Calculated properties

With r2SCAN+rVV10, we obtain for octalithium silicate [P6₃cm, #185] a bulk elastic modulus of 87 GPa.

With DFT (r2SCAN), we obtain for Ga₆RhLa [P4/mmm, #123] a bulk elastic modulus of 94 GPa.

Experimentally, TiCo (Pm-3m) has a bulk modulus of 154 GPa. Calculations on B2 TiCo [Pm-3m] (no spin) with DFT (r2SCAN) yield a bulk elastic modulus of 195 GPa.

Calculations on Lu₂C [R3̄m, #166] with DFT (r2SCAN) yield a bulk elastic modulus of 77 GPa.

Calculations on InZr₄C₃ [P6₃/mmc, #194] with DFT (r2SCAN) yield a bulk elastic modulus of 160 GPa.

Calculations on GaCa₄Si₃ [Pmm2, #25] with r2SCAN+rVV10 yield a bulk elastic modulus of 54 GPa.

Calculations on ZrTb₂Se₅ [Pnma, #62] with DFT (r2SCAN) yield a bulk elastic modulus of 77 GPa.

With DFT (r2SCAN), we obtain for Ga₅Pt₃Y₂ [Cmc2₁, #36] a bulk elastic modulus of 124 GPa.